DFT results

Task: estimate the GW (G0W0 from PBE) result for rutile TiO2 (P42/mnm) (+3% shear strain between [001] and [100]).
Answer: computed bandgap energy 3.09 eV
Experimentally, unstrained TiO2 (rutile, P42/mnm) has a band gap of 3.0 eV.

Q: What does PET-OMAD-S+D3(BJ) (machine-learned potential) give for GeO2 (I41/amd)?
A: The lowest Γ-point phonon frequency excluding acoustic modes (imaginary reported as negative) is 196.0 cm-1.

Q: What does rVV10 give for CuSn2ZnO4 (#99)?
A: The volume per atom is 15.3 Å3/atom.

Task: estimate the LDA result for Al2Rh (#123).
Answer: electronic density of states near the Fermi level (within about 0.4 eV) 0.382 states/eV per atom

Q: What does PBE give for rock-salt cadmium sulfide (#225)?
A: The volume per atom is 20.6 Å3/atom.
As measured, CdS (F-43m) has a volume of 24.81 Å³/atom (diffraction).

Q: What does PBEsol give for Sn4S5Se3 (#8) (under biaxial strain of -1.6% in the (001) plane)?
A: The electron band mass is 0.29 m_e.

Q: What does PET-OMat-S (machine-learned potential) give for Y3Sc4AlN8 (Pm)?
A: The lowest Γ-point phonon frequency excluding acoustic modes (imaginary reported as negative) is 105.4 cm-1.

Q: What does r²SCAN give for Li6O2ClBr (#123) (under biaxial strain of +1% in the (001) plane) (remark: without LO-TO splitting)?
A: The highest-frequency Γ mode without LO–TO splitting is 579 cm-1.

Q: What does MACE-MPA-0 (machine-learned potential) give for Pt5TlAs (#123)?
A: The volume per atom is 17.1 Å3/atom.

Task: estimate the GW (G0W0 from PBEsol) result for AuGaCl4 (C2/m) (at 2 GPa).
Answer: computed lowest direct bandgap 4.146 eV

Task: estimate the r²SCAN result for In6WO12 (#148) (ε_[1-100] = +0.5%, uniaxial).
Answer: computed bandgap energy 2.65 eV

Q: What does LDA give for Sc2InAlO6 (R3) (-2% biaxial strain in the (0001) plane)?
A: The harmonic average of the effective mass of holes over crystal directions is 1.437 m_e.